Simulation summary

NaO4Cl [#137]; r2SCAN+D4; calculated minimum direct energy gap: 5.833 eV
SrPbCuO2F2 [#63]; r²SCAN; bulk modulus: 102 GPa
Nb4SO7 [#146]; GGA-PBEsol; near-Fermi-level density of states (DOS, window half-width ≈ 0.4 eV): 0.591 states/eV per atom
LaFeIrGa2 [#119]; MACE-MPA-0 (machine-learned potential) (remark: doubtful: it relaxed to a cell whose proportions differ from the given one's by over 8%); C44: 7.01 GPa; VRH Poisson's ratio: 0.410; longitudinal sound speed in the polycrystalline material: 3.389 km s⁻¹; transverse elastic wave velocity in the polycrystal: 1.322 km s⁻¹; Debye temperature from elastic wave velocities: 167.7 K
BaW7O9 [#123]; GGA-PBEsol; average volume per atom: 12 Å3/atom
Pb2MnZnO2SeS [#156]; HSE06; average volume per atom: 21 Å3/atom
Sr2In6Si [#164]; MACE-MPA-0 (machine-learned potential); E_f: -0.2 eV per atom
VAu2 [Cmcm], -1% biaxial strain in the (001) plane; PET-OMat-S (machine-learned potential) (remark: doubtful); average volume per atom: 17 Å3/atom [measured: unstrained VAu2 (Cmcm): volume 15.93 Å³/atom (diffraction)]
As2SO2 [#1]; mTASK; calculated band-gap energy: 3.9 eV
Ni3Cu7 [#12], biaxial ε∥ = +3%, (010) plane; EAM (force field); average volume per atom: 12 Å3/atom
V3TaS2Se4Te2 [#156], keeping the W3TaS2Se4Te2 lattice; r2SCAN+D3(BJ); total magnetic moment per atom: 0.3 μB/atom
ordered Al0.5Ga1.5Sn2O7 [#1], keeping the AlGa3Ge4O14 lattice; r²SCAN (remark: doubtful: a control may not isolate what it is meant to, or may not be quite as described); hole effective mass (harmonic mean over directions): 6.048 m0
HfTaSe4 [#164], +1.5% biaxial (0001) strain at constant perpendicular cell length; r2SCAN+D3(BJ); average nearest-neighbor distance: 2.638 Å; shortest Se–X distance (X in the first shell): 2.628 Å; longest Se bond length in the first coordination shell: 2.649 Å
C4H4Cl2HgN2O [#14], external pressure of 3 GPa; r2SCAN+rVV10 (remark: doubtful); hole effective mass (harmonic mean over directions): 7.095 m0
MoPt7 [#187]; GGA-PBEsol; lowest optical-branch frequency at the BZ center (negative for an imaginary mode): 51.52 cm-1
Sr2MgSO6 [#225]; LDA; average volume per atom: 10 Å3/atom
Sr2CaPBi [P4/mmm]; SOGGA (remark: without LO-TO splitting); highest optical phonon frequency at Γ: 348 cm-1
Ni3Au4 [#139], [100] axis strained uniaxially by -2.4%; EAM (force field); average volume per atom: 14 Å3/atom
TaCu6Al5 [#65], biaxial ε∥ = +1.6%, (001) plane; GGA-PBEsol; near-Fermi-level density of states (DOS, window half-width ≈ 0.4 eV): 0.403 states/eV per atom; strain energy: 1.592 meV/atom; average in-plane stress (tensile positive): 0.868 GPa
Hf3Zr3PdSb2 [#189]; r²SCAN; E_f: -0.7 eV per atom
double perovskite strontium yttrium niobate, external pressure of 8 GPa; CHGNet 0.3.0 (machine-learned potential); average volume per atom: 14 Å3/atom [measured: Sr2YNbO6 (P21/c) at ambient pressure: volume 14.05 Å³/atom (293 K, diffraction)]
PtZnPb2O6 [#146], 74% unlike-species pairs, R3 ordering; r²SCAN; calculated band-gap energy: 1.7 eV
Ta3Si5C8 [P3m1]; mBEEF; average volume per atom: 12 Å3/atom
CsMnVF6 [#163]; r²SCAN; E_f: -3.1 eV per atom